## ordered Ta₀.₂₅Nb₀.₇₅W [Cmmm]
PW91 results
mean atomic volume: 17.1 Å3/atom

## Cs₂NaYCl₆ [Fm3̄m]
DFT-PBEsol results
mean atomic volume: 30.3 Å3/atom
experiment: volume = 30.97 Å³/atom (diffraction)

## ordered In₀.₅Al₀.₅N [P3m1], (101̄0)-plane biaxial strain: +1%
DFT (LDA) results
mean atomic volume: 12.8 Å3/atom

## Cd3InAlO6 [R3m]
SevenNet-l3i5 (machine-learned potential) results
mean atomic volume: 14.6 Å3/atom

## Ti₄NbN₅ [I4/m]
DFT-PBE results
mean atomic volume: 9.8 Å3/atom

## MgCdSSe [R3m], -2.4% uniaxial strain along [0001]
PET-OMat-S (machine-learned potential) results
mean atomic volume: 26.2 Å3/atom

## PtNi₇Si₈ [Cm], under 2.5 GPa
MACE-MPA-0 (machine-learned potential) results
mean atomic volume: 12.3 Å3/atom

## NbWCrSi6 [I4mm]
PET-OMat-S (machine-learned potential) results
mean atomic volume: 13.5 Å3/atom